Calculated properties

beta-nickel monoaluminide, (110) facet, 6.0 Å film by DFT (LDA) -> work function 4.96 eV [observed: work function = 4.81 eV (CsCl structure (B2), (110) face, photoemission low-energy cutoff)]